Computed values

crystal, symmetry, system, functional, remark, result, expt.
Pb2Sb2Te5, No. 164, -, r²SCAN+rVV10, -, V/N 33.4 Å³/atom, -
scandium indium oxide (ScInO3), No. 161, -, DFT (r2SCAN), -, computed lowest direct bandgap 3.50 eV, -
Ca2Pt2Ge, C2/c, -, DFT (r2SCAN), -, bulk modulus 85 GPa, -
lithium lanthanum copper arsenide (Li2LaCuAs2), No. 156, -, hybrid DFT (HSE06), -, computed energy gap 0.48 eV, -
manganese nickel silicide (MnNiSi), No. 129, -, r²SCAN+rVV10, -, magnetic moment per atom 1.00 μB per atom, MnNiSi (Pnma): saturation moment per atom 0.8733 μB (saturation magnetization)
intermetallic Na2Pd2In, No. 15, no spin, DFT (r2SCAN), -, V/N 22.1 Å³/atom, -
Li3Cu2O4, C2/m, -, DFT (r2SCAN), -, density 4.05 g/cm^3; energy relative to competing phases 4 meV per atom; cohesive energy (E_coh) 4.08 eV per atom, -
SrLaCoO4, P-1, -, r²SCAN+U, -, saturation magnetisation μ_0M_s 0.00 T; energy gain of the FM state over the most stable alternative spin configuration -240 meV per magnetic atom, -
Ag3TeBr, No. 155, -, r²SCAN+rVV10, -, magnetic moment per atom 0.00 μB per atom, -
sodium chromium oxide (NaCrO3), No. 62, -, r²SCAN+U, -, density 4.13 g/cm^3, -
lanthanum titanium ruthenium silicide (LaTi2Ru2Si), No. 63, -, "the learned potential PET-MAD, at its own relaxed structure and not DFT's", -, MLIP-relaxed volume 18.50 Å³/atom; formation energy from a machine learning potential at its own optimized geometries -0.703 eV per atom; MLIP energy above competing phases (MLIP-relaxed structures) 136 meV per atom, -
strontium manganese rhenium oxide (Sr10Mn7Re8O44), No. 147, -, r²SCAN+U, the magnetic order is undecided, maximum local magnetic moment 4.16 Bohr magnetons; saturation magnetisation μ_0M_s 0.16 T; modulus of the electron spin polarization P(E_F) 100 %, -
potassium lithium scandium fluoride (K2LiScF6), No. 123, -, r²SCAN0, -, computed energy gap 8.53 eV, -
intermetallic LuPdAl2, No. 63, -, DFT (r2SCAN), -, heat of formation -0.82 eV per atom, -
CaSn(BO3)2, No. 148, -, hybrid DFT (HSE06), -, magnetic moment per atom 0.00 μB per atom, -
intermetallic TiMn, No. 221, -, DFT (r2SCAN), -, V/N 13.9 Å³/atom, -
K2NaVO4, I-4, -, DFT (r2SCAN), -, density 2.70 g/cm^3; energy relative to competing phases 39 meV per atom; cohesive energy (E_coh) 4.69 eV per atom, -
HgAu2S4, P-1, -, hybrid DFT (HSE06), -, computed lowest direct bandgap 0.47 eV, -
Ac2NiTcO6, P2/c, -, r²SCAN+U, -, maximum local magnetic moment 1.61 Bohr magnetons; saturation magnetisation μ_0M_s 0.00 T; energy gain of the FM state over the most stable alternative spin configuration -113 meV per magnetic atom, -
MgS2O7, No. 4, -, DFT (r2SCAN), -, magnetic moment per atom 0.00 μB per atom, -
molybdenum bromide (MoBr3), No. 59, -, r²SCAN+rVV10, -, magnetic moment per atom 0.50 μB per atom, -
potassium manganese iodide (K2MnI4), No. 11, -, r²SCAN+U+rVV10, -, magnetic moment per atom 0.00 μB per atom, -
NaH2F3, P21/m, -, DFT-PBE, -, density 1.80 g/cm^3; energy relative to competing phases -5 meV per atom; cohesive energy (E_coh) 3.56 eV per atom, -
chromium zinc silicide (Cr6ZnSi), No. 200, -, DFT (r2SCAN), -, magnetic moment per atom 0.00 μB per atom, -